Computed values

When Bi1 Ga2 Sr2 in Cmmm (on the lattice of Sr2Sn2Bi) is calculated with HSE06, the theoretical E$_{gap}$ is 0.00 eV.
We ran WC on Zn2GaMg in Pmma (+2% uniaxial strain along [001]) and found that its theoretical E$_{gap}$ is 0.00 eV.
When gamma-InSe (+2.4% biaxial strain in the (10-10) plane, other dimensions held) is calculated with GLLB-SC, the theoretical E$_{gap}$ is 1.11 eV. Measurements on unstrained InSe (rhombohedral, R3m) find a band gap of 1.32 eV (indirect).
When Au2 P1 Rb1 Se4 in I222 (+0.75% biaxial strain in the (001) plane) is calculated with PBEsol, the theoretical E$_{gap}$ is 0.81 eV.
When MoN in P63/mmc (-1.5% biaxial strain in the (11-20) plane) is calculated with r2SCAN+SOC, the theoretical E$_{gap}$ is 0.00 eV. In the lab, unstrained MoN (P63mc) shows a band gap of 0 eV (a metal, no gap).
When O5 Se1 Sn1 in C2/c is calculated with HSE06, the theoretical E$_{gap}$ is 3.65 eV.
We ran HSE06 on W in Fd-3m (+2.25% biaxial strain in the (001) plane) and found that its theoretical E$_{gap}$ is 0.00 eV. Experiment gives unstrained W (Im-3m) a band gap of 0 eV (a metal, no gap).
We ran HSE06 on Cl3 Cu1 K2 in I4/mmm and found that its theoretical E$_{gap}$ is 3.15 eV.
When Ag1 Au1 K2 S2 in P-6m2 is calculated with PBEsol, the theoretical E$_{gap}$ is 0.00 eV.
When In5GaAs6 in P3m1 is calculated with HSE06+D3(BJ), the theoretical E$_{gap}$ is 0.34 eV.
We ran r²SCAN on Cs1 K1 P1 Rb1 in P6$_3$mc and found that its theoretical E$_{gap}$ is 0.45 eV.
We ran HSE06 on Cr1 Cs1 S7 Sb2 in C2 (spins 120° spiral) (remark: doubtful: the step to a band edge, which was taken from another method's bands, may not hold here) and found that its theoretical E$_{gap}$ is 2.21 eV.
We ran PBEsol on Fe1 Hf3 Ir2 in P4/mmm (+2.4% biaxial strain in the (001) plane) and found that its theoretical E$_{gap}$ is 0.00 eV.
We ran PBEsol+DMFT on Mo1 Nb2 Se2 Te4 in P3m1 and found that its theoretical E$_{gap}$ is 0.00 eV.
When Co1 H6 Na1 Rb2 in P-3m1 is calculated with BLYP, the theoretical E$_{gap}$ is 1.93 eV.
We ran HSE06 on Ba1 Hf1 O6 Sc1 Sr1 in F-43m and found that its theoretical E$_{gap}$ is 0.00 eV.
We ran LDA on C5 Si3 W2 in Imm2 (-3% uniaxial strain along [010]) and found that its theoretical E$_{gap}$ is 0.00 eV.
When Pt3 Se5 Te3 V1 in P3m1 is calculated with HSE03, the theoretical E$_{gap}$ is 0.00 eV.
When Nb3 Ni4 Ru5 in Pmmm (-2% biaxial strain in the (100) plane) is calculated with HSE06, the theoretical E$_{gap}$ is 0.00 eV.
We ran HSE06 on N3 Nb1 Sr2 in C2/c (-1% biaxial strain in the (001) plane) and found that its theoretical E$_{gap}$ is 3.40 eV.
When hexagonal SrNiO$_3$ in P6$_3$/mmc is calculated with vdW-DF3-opt1, the theoretical E$_{gap}$ is 1.11 eV.
We ran HSE06 on Ba1 Bi1 F1 Se2 in P4/nmm (+1% uniaxial strain along [110]) and found that its theoretical E$_{gap}$ is 1.10 eV.
When Ru2Ge3 in R-3c (+1% biaxial strain in the (10-10) plane) is calculated with M11, the theoretical E$_{gap}$ is 5.18 eV. Measurements on unstrained Ru2Ge3 (tetragonal high-temperature phase, P-4c2) find a band gap of 0.34 eV (high-temperature phase, gap derived from resistivity, resistivity vs temperature).
We ran WC on Ba1 P10 Si7 in P1 (+1.6% biaxial strain in the (001) plane) and found that its theoretical E$_{gap}$ is 0.74 eV.